Simulation summary

DFT-r2SCAN run on cubic CsTlCl3 (cesium thallium trichloride) in Fm-3m finished: electron effective mass m* = 0.31 m_e
DFT (LDA) run on rock salt vanadium(II) oxide finished: total DOS at the Fermi energy = 1.089 states/eV per atom, avg. Fermi velocity vF = 4.725 10⁵ m/s
DFT-PBEsol run on Co2PtGe in Fm-3m finished: total magnetic moment per atom = 0.6 μB/atom
HSE06@PBE run on YTaO4 in P-4m2 finished: calculated Eg = 4.4 eV; vs experimental value: YTaO4 (phase not stated): optical gap 5.2 eV (luminescence excitation spectrum)
rigid-ion Morse (force field) run on ZrTi3O8 in Cm, +2.4% biaxial strain in the (100) plane, other dimensions held finished: E(ε) − E(0) = 16.80 meV/atom, mean in-plane stress σ∥ (positive = tensile) = 8.137 GPa
DFT-PBEsol run on cubic ordered Cd0.5Zn0.5Sc2O4 in F-43m (remark: without LO-TO splitting) finished: maximum zone-center phonon frequency (no LO-TO splitting) = 648 cm⁻¹
DFT-PBEsol run on Zn2SeS in P-4m2, -1% biaxial strain in the (001) plane finished: lowest zone-centre optic mode frequency (negative when imaginary) = 71.09 cm⁻¹
DFT (LDA) run on tetragonal ordered InP0.5As0.5 in P-4m2, (110) in-plane biaxial strain of +1.6% finished: E(ε) − E(0) = 3.177 meV/atom, mean in-plane stress σ∥ (positive = tensile) = 1.220 GPa
PET-OMat-S (machine-learned potential) run on rhombohedral AgGaTe2 (silver gallium ditelluride) in R-3m finished: mean atomic volume = 25 Å^3/atom; vs experimental value: AgGaTe2 (I-42d): volume 29.51 Å³/atom (diffraction)
PET-MAD-S 1.6 (machine-learned potential) run on TiTaNb2N4 in P3m1 finished: single-crystal elastic constant C44 = 175.9 GPa, ν (Hill average) = 0.195, longitudinal sound speed in the polycrystalline material = 7.304 km s⁻¹, aggregate shear-wave velocity VS = 4.498 km s⁻¹, Debye temperature ΘD from the average sound velocity = 677.8 K
PET-OMat-S (machine-learned potential) run on monoclinic GaAl2BN4 in Cm finished: ΔHf = -0.9 eV/atom
PBEsol+D3 run on tetragonal Rb4HCl3 in P4/mmm, (100) in-plane biaxial strain of -0.5% finished: E(ε) − E(0) = 0.137 meV/atom, mean in-plane stress σ∥ (positive = tensile) = -0.137 GPa
DFT-PBEsol run on cubic HfPdAl in F-43m finished: ΔHf = -0.5 eV/atom
MACE-MPA-0 (machine-learned potential) run on rock salt barium monotelluride finished: G_Hill = 18.90 GPa, Hill-averaged Young's modulus = 47.07 GPa, single-crystal elastic constant C11 = 72.75 GPa, single-crystal elastic constant C12 = 9.84 GPa, single-crystal elastic constant C44 = 13.26 GPa, ν (Hill average) = 0.245
GW (G₀W₀@PBE) run on zinc blende ZnS finished: calculated Eg = 3.1 eV; vs experimental value: band gap 3.8 eV (cubic, single crystal)
EAM (force field) run on tetragonal FeCoPt2 in I-4m2 (remark: without LO-TO splitting) finished: maximum zone-center phonon frequency (no LO-TO splitting) = 230 cm⁻¹
DFT-PBEsol run on YMnSi in P4/nmm finished: mass density = 5.372 g/cc, mean NN distance = 2.565 angstrom, length of lattice vector a = 3.878 angstrom, c = 7.067 angstrom, average of the 8 shortest interatomic distances from the Y site = 2.964 angstrom; vs experimental value: a = 3.978, c = 7.152 Å (powder X-ray diffraction)
DFT-PBEsol run on rutile chromium(IV) oxide in P42/mnm finished: mean atomic volume = 9 Å^3/atom; vs experimental value: volume 9.50 Å³/atom (diffraction)
DFT-PBE run on trigonal CuSbSe2 (copper antimony diselenide) in P3m1 finished: DOS near EF (about ±0.2 eV) = 0.403 states/eV per atom, avg. Fermi velocity vF = 4.106 10⁵ m/s
DFT-r2SCAN run on trigonal Ta2VMoC2 in P3m1 finished: mean atomic volume = 13 Å^3/atom
DFT-HSE06 run on rhombohedral ordered PbS0.2Se0.4Te0.4 in R3m, (0001) in-plane biaxial strain of +2.4% finished: calculated Eg = 0.7 eV
DFT-PBE run on rhombohedral ordered Sc0.5In0.25Al0.25N in R-3m, R-3m ordering, 20% unlike pairs finished: total energy minus that of the R-3m configuration in which 40% of pairs are unlike = -11.38 meV/atom
HSE06@PBE run on rutile germanium oxide, (110) in-plane biaxial strain of +0.75% finished: calculated minimum vertical band gap = 2.760 eV; vs experimental value: unstrained GeO2 (rutile, P42/mnm): band gap 4.68 eV
DFT (LDA) run on monoclinic ordered Cs0.5K0.5Cr2As2 in C2/m, at 4 gigapascals finished: calculated Eg = 0.0 eV